Compound; Space group; Case; Functional; Result; experimental value
ScO2; P-1; +3% uniaxial strain along [001]; HSE06 hybrid DFT; calculated energy gap 0.00 eV; -
ZrTaNb; I4mm; -; DFT (PBEsol); "average DOS within approximately ±0.2 eV of the Fermi level 1.403 states/eV per atom; avg. Fermi velocity vF 3.492 10⁵ m/s; G_Hill 44.36 GPa; Young's modulus (Voigt–Reuss–Hill average) 120.5 GPa; c11 222.8 GPa; c12 106.5 GPa"; -
3R-WS2; R3m, #160; -1.2% biaxial strain in the (0001) plane; PET-MAD-S 1.6+D3(BJ) (machine-learned potential); atomic volume 17.5 Å³/atom; unstrained WS2 (R3m): volume 17.74 Å³/atom (diffraction)
TaW4; R-3m, #166; -; DFT (PBEsol); atomic volume 16.0 Å³/atom; -
Ga4As3N; P-43m, #215; -; r2SCAN meta-GGA; "calculated density 5.527 g/cm3; average nearest-neighbor distance 2.206 angstrom; lattice parameter a 5.378 angstrom; mean interatomic distance between arsenic and its 4 nearest neighbouring atoms 2.425 angstrom; mean interatomic distance between nitrogen and its 4 nearest neighbouring atoms 2.075 angstrom"; -
CuPt-ordered InAlP2; R3m, #160; -; PBEsol on HSE06 bands + SOC; "electron mobility (directional average, 300 K) 319.7 cm² V⁻¹ s⁻¹; in-plane (basal) electron mobility at 300 K 290.6 cm² V⁻¹ s⁻¹; electron mobility along the c axis at 300 K 377.9 cm² V⁻¹ s⁻¹; hole mobility at 300 K averaged over x, y and z 170.5 cm² V⁻¹ s⁻¹; hole mobility in the ab plane at 300 K 225.6 cm² V⁻¹ s⁻¹"; Al0.5In0.5P (alloy, F-43m): electron mobility 400 cm²/(V s) (1e+17 carriers per cm³, 300 K, n-type, Se-doped)
half-Heusler TiPdGe; -; -; DFT (PBEsol); average electron effective mass 1.12 mₑ; -
Ge6SiC; P3m1; -0.75% biaxial strain in the (0001) plane; GFN1-xTB (tight binding); lowest zone-center optical phonon frequency (negative if imaginary) 44.35 cm-1; -